Within DFT-PBEsol, Mn2Co3Ni3 (space group Pmm2) ([100], [001] shear strain component = +6.75%) is found to have a nearest-neighbor distance averaged over all atoms of 2.381 angstrom, a smallest first-neighbour distance of nickel of 2.390 angstrom and a maximum first-shell Ni–neighbour separation r_max of 2.534 angstrom.

La2ScAlO6 (space group R-3) ((0001) plane strained biaxially by +1.6%, remaining dimensions unchanged) was studied in DFT-PBEsol, where its lowest zone-centre optic mode frequency (negative when imaginary) equals 46.12 cm-1, its average high-frequency dielectric constant equals 4.962, its orientationally averaged refractive index in the long-wavelength limit equals 2.228 and its signed birefringence (nε − nω) equals -0.082.

Within MACE-MPA-0 (machine-learned potential), Mg2MnB6 (space group C2/m) is found to have a formation enthalpy of -0.18 eV per atom.

Within PET-OMat-S (machine-learned potential), NbWMo2 (space group P2/m) ((001) biaxial strain, ε = -2%) is found to have a strain energy of 14.58 meV/atom and a direction-averaged in-plane stress σip (positive for tension) of -7.271 GPa.

When BaCuAs (P63/mmc) at ambient pressure is measured, a = 4.372 Å (X-ray diffraction). BaCuAs (space group P63/mmc) (at 1 GPa) was studied in DFT-r2SCAN, where its unit cell dimension a equals 4.318 angstrom, its c equals 9.176 angstrom, its mass per unit volume equals 6.181 g/cm3, its nearest-neighbor distance averaged over all atoms equals 2.791 angstrom and its average distance from the As site to its 3 nearest neighbors equals 2.493 angstrom.

Within DFT-r2SCAN, IrAgCu2 (space group P2/m) is found to have a DOS within ~0.2 eV of EF of 0.728 states/eV per atom and an average vF of 3.880 10⁵ m/s.

Within PET-OMAD-S (machine-learned potential), zinc-blende HgSe (space group F-43m) (+4.5% biaxial strain in the (001) plane, other dimensions held) is found to have a strain energy of 34.15 meV/atom and a direction-averaged in-plane stress σip (positive for tension) of 3.818 GPa.

Within PBE+D3(BJ), CdBiO2Cl (space group P2_1/m) (+1% uniaxial deformation along [001]) is found to have a strain energy of 0.347 meV/atom and a uniaxial tensile stress (negative in compression) of 0.615 GPa.